First-principles data

crystal	space group	system	theory	mean atomic volume [Å³ per atom]	measured
Ga1 In1 O6 Sc2	R3, No. 146	-2.4% uniaxial strain along [11-20]	MACE-MPA-0 (machine-learned potential)	11.7	-
NbMoV2O8	Pmmm	-0.8% biaxial strain in the (001) plane	SevenNet-l3i5 (machine-learned potential)	11.4	-
Be3Cu	C2/m	-2% biaxial strain in the (010) plane	PET-OMat-S (machine-learned potential)	8.7	-
Au2 Mn1	I4/mmm, No. 139	-	SevenNet-l3i5 (machine-learned potential)	17.0	-
MnTe	P63/mmc	+1% biaxial strain in the (0001) plane	GGA-PBEsol	21.4	unstrained MnTe (Fm-3m): volume 26.73 Å³/atom (diffraction)
chalcopyrite CuBS₂	-	+0.5% biaxial strain in the (001) plane	GGA-PBEsol	13.8	-
α-quartz-type carbon dioxide	-	-	DFT-LDA	7.0	CO2 (Pa-3): volume 14.82 Å³/atom (150 K, diffraction)
famatinite Ga₃AlAs₄	-	-	GFN1-xTB (tight binding)	23.4	-
Ga2 N1 P1	Cm, No. 8	-	GGA-PBEsol	15.4	-
AuMnS2	R-3m	-	GGA-PBEsol	16.4	-
alpha-Hg₃S₂Cl₂	-	-	PBE+D3(BJ)	25.0	volume 25.52 Å³/atom (diffraction)
La1 Nb1 O6 Sr2	Pmm2, No. 25	-	GGA-PBEsol	17.1	-
Al2AsSb	P-4m2	-	GGA-PBE	26.7	-
CoSbS (cobalt antimony sulfide)	P2₁3, No. 198	-2.4% biaxial strain in the (001) plane	r2SCAN meta-GGA	15.9	unstrained CoSbS (Pmn21): volume 17.15 Å³/atom (diffraction)
In1 N3 Sc2	P-3m1, No. 164	-	PET-OMat-S (machine-learned potential)	12.0	-
As3 Cl1 Mg1 Zr2	P4/mmm, No. 123	-	GGA-PBEsol	21.6	-
cubic perovskite CsCaF3	Pm-3m	+2% biaxial strain in the (001) plane	DFT-LDA	17.9	-
Ta6BSi2	P-62m	-	SevenNet-l3i5 (machine-learned potential)	15.7	-
Al1 Ga3 N4	Pm, No. 6	-1.5% biaxial strain in the (001) plane	GGA-PBEsol	10.9	-
Ge1 Ni2 Pt2 Si3	Pm, No. 6	+1.6% biaxial strain in the (100) plane	PET-OMat-S (machine-learned potential)	14.4	-
Ge3 Mo2 Si5 W2	Pm, No. 6	+1% uniaxial strain along [010]	GGA-PBEsol	14.0	-
hcp aluminum	P6₃/mmc, No. 194	started as hcp	EAM (force field)	17.0	Al (Fm-3m): volume 16.60 Å³/atom (diffraction)
AlN (aluminum nitride)	-	-1.6% uniaxial strain along [0001]	GGA-PBE	10.6	unstrained AlN (P63mc): volume 10.43 Å³/atom (diffraction)
Ir4GeSi3	R3	-	GGA-PBE	13.9	-